{"compound": "monoclinic BeZnS₂", "space_group": "Cm", "method": "DFT (r2SCAN)", "K_0 [GPa]": 88}
{"compound": "tetragonal Sc₅ZrRh₄(1 1 0) surface", "space_group": "P4/mmm", "system": "d_slab = 6.8 Å", "method": "DFT (r2SCAN)", "γ_surf [J m-2]": 1.63}
{"compound": "orthorhombic K₂HN₃C₃O₃", "space_group": "Cmcm", "observed": "optical gap 4.94 eV (UV absorption cut-off edge)", "method": "DFT-PBEsol", "calculated largest energy gap near the Fermi level [eV]": 4.389, "calculated HOMO-LUMO gap [eV]": 4.389}
{"compound": "rock-salt SnSe", "space_group": "Fm-3m", "system": "I substituting for Se, 1 in 16", "method": "revTPSS", "remark": "doubtful: it includes the strain energy of another functional's geometry", "substitutional energy [eV]": 1.00}
{"compound": "trigonal AuCuIn₂Sn₄", "space_group": "P3m1", "system": "neutral In-on-Cu antisite defect, 32-atom simulation cell", "method": "DFT (r2SCAN)", "remark": "doubtful: the cell, or its vacuum, may be too small for this result", "near-Fermi-level density of states (DOS, window half-width ≈ 0.4 eV) [states/eV per atom]": 0.402}
{"compound": "LaYGeSe", "space_group": "R3m", "system": "Sb substituting for Ge, 1 in 7", "method": "r2SCAN+SOC", "remark": "doubtful: it includes the strain energy of another functional's geometry", "substitutional energy [eV]": -0.93}
{"compound": "CsMg2Cd2As3", "space_group": "Pmmm", "system": "neutral Cd-on-As antisite (8-fold site), 32-atom cell, from the pure elements", "method": "r2SCAN+rVV10", "remark": "doubtful: it includes the strain energy of another functional's geometry", "formation energy E_f [eV]": 2.66}
{"compound": "beta-gallium selenide", "space_group": "P6₃/mmc", "system": "Ni on the Ga site, 1 out of 16", "observed": "undoped GaSe (P63/mmc): band gap 2.01 eV (295 K, photoluminescence peak)", "method": "HSE06+D3(BJ)", "remark": "doubtful: the run may have ended in a false, metastable or unconverged electronic or spin state", "calculated largest energy gap near the Fermi level [eV]": 0.395, "calculated HOMO-LUMO gap [eV]": 0.000}
{"compound": "orthorhombic Hf₅NbPd₄Al₆", "space_group": "Amm2", "method": "mBEEF", "near-Fermi-level density of states (DOS, window half-width ≈ 0.4 eV) [states/eV per atom]": 0.553}
{"compound": "Y2ScRh3", "system": "(010) film, about 14 Å thick ({110} on the underlying cubic axes), with Ir for the outermost Rh", "method": "BEEF-vdW", "near-Fermi-level density of states (DOS, window half-width ≈ 0.2 eV) [states/eV per atom]": 0.557}
{"compound": "rhombohedral Cd₄HgS₃Se₂", "space_group": "R3m", "method": "DFT-PBEsol", "remark": "without LO-TO splitting", "maximum zone-center phonon frequency (no LO-TO splitting) [1/cm]": 288}
{"compound": "HfGeO4", "space_group": "C2/c", "method": "hybrid DFT (HSE06)", "calculated largest energy gap near the Fermi level [eV]": 6.181, "calculated HOMO-LUMO gap [eV]": 6.181}
{"compound": "hexagonal YPt₂Sn(10-10) surface", "space_group": "P6₃/mmc", "system": "d_slab = 11.7 Å", "method": "DFT-PBEsol", "γ_surf [J m-2]": 1.78}
{"compound": "tetragonal MnFe₂ZnN", "space_group": "P4/mmm", "system": "neutral Mn-on-Zn antisite defect, 30-atom cell, μ_i = μ_i(pure element)", "method": "DFT-PBEsol", "formation energy E_f [eV]": 1.22}
{"compound": "orthorhombic beryllium silicon nitride", "space_group": "Pna2₁", "system": "Se on the Be site, 1 out of 8", "method": "evGW@r2SCAN", "calculated largest energy gap near the Fermi level [eV]": 3.577, "calculated HOMO-LUMO gap [eV]": 3.577}
{"compound": "tetragonal Sr₅Mg₄Zn(1 0 1) surface", "space_group": "P4/mmm", "system": "d_slab = 11.9 Å", "method": "hybrid DFT (HSE06)", "WF [eV]": 2.86}
{"compound": "willemite-II silicon nitride", "system": "C on the N site, 1 out of 16", "method": "DFT (r2SCAN)", "lattice constant a [Å]": 6.469, "average distance from the dopant site to its 3 nearest neighbors [Å]": 1.822, "volume change per atom [%]": 1.244}
{"compound": "orthorhombic mercury sulfide (HgS)", "space_group": "Pmn2₁", "system": "(1 0 0) slab, d_slab = 3.8 Å", "method": "HSEsol", "conduction band minimum below the vacuum level [eV]": 3.97}
{"compound": "monoclinic Cd₃AsI₃", "space_group": "Pm", "system": "Zn on the Cd site (site 3 of 3), 1 out of 12", "method": "DFT (r2SCAN)", "lattice constant a [Å]": 7.435, "cell parameter along the b axis [Å]": 4.496, "lattice parameter c [Å]": 7.809, "average distance from the dopant site to its 2 nearest neighbors [Å]": 2.391, "volume change per atom [%]": -2.118}
{"compound": "tetragonal AgAl₂Te₄", "space_group": "P-42m", "system": "neutral N interstitial, 28-atom cell, μ_i = μ_i(pure element)", "method": "hybrid DFT (HSE06)", "remark": "doubtful: it includes the strain energy of another functional's geometry", "formation energy E_f [eV]": 0.88}
{"compound": "glaserite-type K₃YV₂O₈", "system": "Cl on the O site (2-fold site), 12.5% Cl doping", "method": "hybrid DFT (HSE06)", "calculated largest energy gap near the Fermi level [eV]": 3.081, "calculated HOMO-LUMO gap [eV]": 0.574, "total magnetization of the cell [μB]": 1, "largest on-site spin moment [μB]": 0.955}
{"compound": "ilmenite-type magnesium metastannate", "space_group": "R-3", "observed": "MgSnO3 (phase not stated): optical gap 3.38 eV (film, direct allowed, spray-deposited from 1:1 Mg:Sn solution, annealed at 500 C, Tauc plot)", "method": "hybrid DFT (HSE06)", "calculated band gap [eV]": 4.57}
{"compound": "rhombohedral Mn₅Al₈", "space_group": "R3m", "system": "vanadium on the Mn site (next to 8 Al and 4 Mn), 1 out of 10", "method": "DFT-PBEsol", "substitutional energy [eV]": 0.26}
{"compound": "NbSeTe", "space_group": "R3m", "system": "sheet, 2 layers", "method": "r2SCAN+D3(BJ)", "remark": "doubtful", "WF [eV]": 5.44}